Simulation summary

Compound  Symmetry  Case  Theory  Remark  Result  measured
perovskite ErLaO₃  -  -  r²SCAN  -  volume 14.9 Å³ per atom  volume 15.00 Å³/atom (diffraction)
LiORb  Pnma, no. 62  -  r²SCAN  -  volume 16.9 Å³ per atom  volume 17.11 Å³/atom (diffraction)
Ni₂P₂Sm  I4/mmm, no. 139  -  r²SCAN  -  formation enthalpy -1.09 eV per atom  -
MoS2, doped with 10^19.5 cm⁻³ Nb, grown at 1100 °C with anion share 0.7  -  -  Ours   (r2SCAN)  -  log10 of the free hole concentration p in cm⁻³ 19.04; acceptor energy level 0.0980 eV; thermodynamic supersaturation -0.844 eV  -
hcp Pb  P63/mmc  (10-11) surface  PBE  -  specific surface energy 0.30 J/m2  Pb (fcc, Fm-3m): mean surface energy 0.61 J/m² (value for 0 K)
osmium (0001) surface capped with Os₃Pd (100 Pa, 150 °C)  -  -  Ours   (PBE)  counted from water less hydrogen  energy of adsorbed oxygen -0.43 eV  -
BaFH  P6̄2m, no. 189  -  HSE06  -  theoretical smallest valence-to-conduction band separation at the same k-point 4.55 eV  -
10 um, 1E16/cm3 doped 3C-C drift region  -  -  Band-to-band tunnelling model with HSE06 gap and PBE momentum matrix elements  an upper limit  log₁₀ J_tun at breakdown -20 A/cm²  -
La₃Sb  Pm3̄m, no. 221  -  PBE  -  net magnetic moment μ 0.00 Bohr magnetons per atom  -
Ge₂La₂OsRh  P4̄m2, no. 115  -  r²SCAN  -  density 8.97 g/cm3; E_hull (compound itself excluded from the hull) 56 meV atom⁻¹; cohesion energy 5.63 eV per atom; DOS at EF 0.53 per eV per atom  -
CuLaSe₂  P3m1, no. 156  -  r²SCAN  -  volume 25.6 Å³ per atom  CuLaSe2 (P21/c): volume 23.06 Å³/atom (diffraction)
SiC: 4H-SiC with 3 C added, in charge state +1, structure 598f6d  -  -  Ours   (PBEsol)  -  energy difference ΔE with respect to the starting configuration -1.62 eV  -
O₉P₃TlZn  P6̄c2, no. 188  -  r²SCAN  -  self-trapping energy for holes 0.81 eV; energy of the self-trapped hole level above the valence band maximum 2.10 eV  -
BiLiO₂  P3̄m1, no. 164  -  r2SCAN+rVV10  -  interlayer sliding barrier 41.32 meV Å⁻²; energy barrier for interlayer sliding at the more resistant gap if two exist 41.32 meV Å⁻²  -
Cl₆ErLu  R3̄, no. 148  -  r2SCAN+rVV10  -  volume 26.3 Å³ per atom  -
S₂Sc₂Se  C2/m, no. 12  -  r2SCAN+D4  -  density 3.52 g/cm3; E_hull (compound itself excluded from the hull) 4 meV atom⁻¹  -
Si: the Si(001) surface with 1 C, 2 Cl and 1 Si added, structure d6a24f  -  -  Ours   (PBEsol)  -  energy difference ΔE with respect to the starting configuration -1.53 eV  -
HfO2: monoclinic HfO2 with 1 C, 1 N and 1 H added, and 1 O removed, structure 177e95  -  -  r²SCAN  -  energy difference ΔE with respect to the starting configuration -7.86 eV  -
Ca2ErCu3  Amm2  face: (0 0 1)  a learned potential, on slabs that it relaxed and DFT didn't  -  area-weighted surface energy of the Wulff shape (MLIP-relaxed slabs, no DFT relaxation) 0.76 J/m2; fractional contribution of the dominant facet family to the Wulff surface area, using MLFF-relaxed rather than DFT-relaxed slabs 34 %; flatness of the equilibrium crystal shape from slabs relaxed with a machine-learning potential rather than DFT 1.48; elongation of the equilibrium crystal shape from slabs relaxed with a machine-learned potential rather than DFT 1.04; Wulff shape sphericity (MLIP-relaxed slabs, no DFT relaxation) 0.92; area fraction of {001} facets in the Wulff shape (MLIP-relaxed slabs, no DFT relaxation) 34 %  -
(0001) CsPt₂Si surface  R3̄m, no. 166  alternative termination  PBE  -  specific surface energy 0.55 J/m2  -
O₂PdSr  P4/mmm, no. 123  -  r²SCAN  -  modulus of rigidity (G) 63 GPa; Young's modulus of elasticity 162 GPa  -
F₆PbRb₂  P3̄m1, no. 164  -  r²SCAN  -  formation enthalpy -2.64 eV per atom  -
(101̄0) Ga₂O₇Sc₂Zn surface  P6₃mc, no. 186  alternative termination  r²SCAN  may be polar  specific surface energy 1.59 J/m2  -
sodium-doped SnSe with a dopant concentration of 10^18.5 cm⁻³, annealed at 250 °C after growth at 300 °C, an anion share of 1 and a hydrogen partial pressure of 10^−2 bar  -  -  Ours   (r2SCAN)  in holes, at the solubility limit  log10 of the doping limit in cm⁻³ 19.93  -